When Ta3TiV2C6 [P3m1] is calculated with optB86b-vdW, the DOS near E$_{F}$ (about ±0.4 eV) is 0.415 states/eV per atom. We ran HSE on the point defect C$_\text{Si}$ in pentatitanium trisilicide [No. 193] (8.33% C) and found that its DOS near E$_{F}$ (about ±0.4 eV) is 0.426 states/eV per atom. When BeZn$_{8}$Te$_{9}$ [No. 8] (close pair) is calculated with HISS, the theoretical largest spacing between adjacent energy levels near the Fermi level is 2.780 eV and the theoretical ε(lowest unoccupied) − ε(highest occupied) is 2.780 eV. When the point defect Fe$_\text{Si}$ in sillimanite (Al$_{2}$SiO$_{5}$) (1 in 4) is calculated with HSEsol, the theoretical largest spacing between adjacent energy levels near the Fermi level is 2.049 eV, the theoretical ε(lowest unoccupied) − ε(highest occupied) is 2.049 eV, the net spin magnetic moment per cell is 4 Bohr magnetons and the maximum site-projected spin moment is 3.046 Bohr magnetons. Measurements on undoped Al2SiO5 (Pnma) find a band gap of 9.1 eV (single crystal, XPS valence edge plus core-level electron energy loss onset). When a freestanding sheet of TiSn$_{4}$Se$_{10}$ [No. 12] (2 layers) is calculated with HISS, the theoretical E$_{g}$ (direct) is 1.544 eV. We ran GGA-PBEsol on the point defect V$_\text{Pd}^{0}$ (site 2 of 4) in Ca$_{2}$Pd$_{9}$Bi [No. 123] (24-atom cell, from the pure elements) and found that its formation energy E$_{f}$ is 0.96 eV. We ran GGA-PBEsol on CaNi$_{2}$O$_{5}$ [No. 63] (remark: not the ground state) and found that its DOS near E$_{F}$ (about ±0.4 eV) is 0.596 states/eV per atom, its spin polarization near the Fermi level is -22.89 % and its maximum site-projected spin moment is 0.664 Bohr magnetons. When the (100) face of TiPd$_{2}$Sn [No. 139] (8.5 Å film) is calculated with r²SCAN+D3(BJ)-ATM, the γ$_{surf}$ is 1.80 J/m^2. When Sr$_{2}$PtAuN [No. 123] is calculated with SCAN+rVV10, the DOS near E$_{F}$ (about ±0.4 eV) is 0.415 states/eV per atom. We ran GGA-PBEsol on the (110) face of IrCo$_{2}$Al [No. 123] (5.5 Å film) and found that its theoretical bandgap energy is 0.00 eV. We ran HSE on the (10-11) surface of AlB2-type ZrB2 [P6/mmm] (12.9 Å film) (remark: doubtful: it includes the strain energy of another functional's geometry) and found that its γ$_{surf}$ is 3.11 J/m^2. We ran r²SCAN on the point defect Al$_\text{Si}$ (site 5 of 5) in Sn$_{5}$Ge$_{2}$Si$_{5}$ [No. 156] (1 in 15) and found that its substitutional energy is -0.42 eV.